{"compound": "MoTa", "space_group": "Cmmm, No. 65", "method": "GGA-PBE", "N(E) within ~0.2 eV of EF [states/eV per atom]": 0.727, "average electron speed at the Fermi level [10⁵ m/s]": 6.447}
{"compound": "LiNbS3", "space_group": "Cc", "system": "at 16 GPa", "method": "TPSS", "calculated E_gap [eV]": 0.4}
{"compound": "O2Si", "space_group": "Pccn, No. 56", "method": "PET-OMAD-S+D3(BJ) (machine-learned potential)", "mean atomic volume [Å³/atom]": 14, "experimental value": "O2Si (P3221): volume 12.56 Å³/atom (298 K, diffraction)"}
{"compound": "B1 CTi", "system": "-0.75% equibiaxial strain in (001)", "method": "GGA-PBE", "lowest zone-center optical phonon frequency (negative if imaginary) [cm-1]": 506.6}
{"compound": "Al2InGaO6", "space_group": "P-3m1", "system": "+0.8% biaxial strain in the (0001) plane", "method": "HSE06@PBE", "calculated E_gap [eV]": 4.0}
{"compound": "O3Y2", "space_group": "R-3c, No. 167", "system": "-2.4% equibiaxial strain in (11-20)", "method": "PET-OMat-S (machine-learned potential)", "elastic strain energy [meV per atom]": 12.18, "average in-plane stress (tensile positive) [GPa]": -5.651}
{"compound": "delta′-Al3Li", "system": "uniaxially strained by +1.5% along [111]", "method": "DFT-LDA", "lowest zone-center optical phonon frequency (negative if imaginary) [cm-1]": 212.8}
{"compound": "BiFe2O6Ti", "space_group": "R3, No. 146", "method": "DFT-LDA", "total magnetic moment per atom [μ_B/atom]": 0.0}
{"compound": "FeO6Pb2Ti", "space_group": "P4/mmm, No. 123", "method": "WC", "total magnetic moment per atom [μ_B/atom]": 0.3}
{"compound": "P4Si3", "space_group": "I-43d, No. 220", "method": "GGA-PBE", "E_f [eV atom⁻¹]": 0.0}
{"compound": "hexagonal close-packed Ti", "method": "RPBE", "N(E) within ~0.2 eV of EF [states/eV per atom]": 1.109, "average electron speed at the Fermi level [10⁵ m/s]": 2.690}
{"compound": "CN5TaW5", "space_group": "P3m1, No. 156", "method": "GGA-PBE", "calculated E_gap [eV]": 0.0}